First-principles data

DFT-r2SCAN predicts that Cu2Au4AlSb (space group R-3m) has an average volume per atom of 17.2 Å^3/atom.
DFT-r2SCAN predicts that Zr3TlIn2 (space group P4/mmm) has an average volume per atom of 22.1 Å^3/atom.
r²SCAN+U predicts that Ru-1212 (Sr2GdCu2RuO8) (space group P4/mbm) has an average volume per atom of 12.2 Å^3/atom.
DFT-r2SCAN gives Sr2Ag12Ga5 (space group R-3m) an average volume per atom of 19.4 Å^3/atom.
DFT-r2SCAN gives Gd2Ni12As7 (space group P-6) an average volume per atom of 13.7 Å^3/atom.
DFT-r2SCAN gives SrCaPt4 (space group F-43m) an average volume per atom of 19.3 Å^3/atom.
DFT-r2SCAN gives TlYIn2O6 (space group R3) an average volume per atom of 13.5 Å^3/atom.
DFT-r2SCAN predicts that MnFeAl (space group I4mm) has an average volume per atom of 13.3 Å^3/atom.
r²SCAN+rVV10 gives Cs2GeO2 (space group P-1) an average volume per atom of 25.1 Å^3/atom.
DFT-r2SCAN predicts that La2MnRhSi4 (space group Amm2) has an average volume per atom of 19.1 Å^3/atom.
r²SCAN+rVV10 predicts that C34H20F4O2 (space group P-1) has an average volume per atom of 9.6 Å^3/atom. Experimentally, it has a volume of 10.09 Å³/atom (93 K, diffraction).
DFT-r2SCAN gives Pd4GaAl3 (space group R-3m) an average volume per atom of 14.2 Å^3/atom.
DFT-r2SCAN predicts that Ba2AuGa (space group P21/m) has an average volume per atom of 34.4 Å^3/atom.
r²SCAN+U predicts that RbLiPuBr5 (space group C2/c) has an average volume per atom of 37.1 Å^3/atom.
r²SCAN+rVV10 predicts that C19H15N3O (space group P-1) has an average volume per atom of 9.2 Å^3/atom.
DFT-r2SCAN gives Ca3PtGa3Ge2 (space group P-62m) an average volume per atom of 20.1 Å^3/atom.
DFT-r2SCAN gives VFe4 (space group I4/m) an average volume per atom of 12.0 Å^3/atom.
DFT-r2SCAN gives CdZnF4 (space group I41/a) an average volume per atom of 12.3 Å^3/atom.
r²SCAN+U+rVV10 predicts that MgV6O5F19 (space group P1) has an average volume per atom of 12.0 Å^3/atom.
DFT-r2SCAN predicts that Na5H7S4O18 (space group P-1) has an average volume per atom of 10.8 Å^3/atom.
r²SCAN+rVV10 predicts that C15H20O4 (space group P21) has an average volume per atom of 8.5 Å^3/atom.
DFT-r2SCAN predicts that Ra2LaIrO6 (space group Fm-3m) has an average volume per atom of 16.2 Å^3/atom.
r²SCAN+rVV10 gives KBiSn2Br8 (space group P2/m) an average volume per atom of 35.5 Å^3/atom.
DFT-r2SCAN gives CaPdP2O7 (space group Imma) an average volume per atom of 12.6 Å^3/atom.
DFT-r2SCAN predicts that TlCaO2Br (space group P21/m) has an average volume per atom of 22.4 Å^3/atom.
DFT-r2SCAN predicts that Ag6Ge2O7 (space group P21) has an average volume per atom of 14.5 Å^3/atom. Measurements on it find a volume of 14.50 Å³/atom (diffraction).
DFT-r2SCAN gives LiEu3SiO4Cl3 (space group Pmna) an average volume per atom of 18.5 Å^3/atom. Measurements on LiEu3SiO4Cl3 (Pmna) find a volume of 18.88 Å³/atom (diffraction).
r²SCAN+rVV10 gives Tb2Te3 (space group Fddd) an average volume per atom of 34.7 Å^3/atom.
DFT-r2SCAN predicts that BaPtIn3 (space group I4mm) has an average volume per atom of 27.0 Å^3/atom.
r²SCAN+rVV10 predicts that AuGaSe2 (space group C2) has an average volume per atom of 25.3 Å^3/atom.
DFT-r2SCAN predicts that SrCaZr2O6 (space group Cmmm) has an average volume per atom of 13.6 Å^3/atom.
r²SCAN+U gives CuHgPtO4 (space group Imma) an average volume per atom of 12.5 Å^3/atom.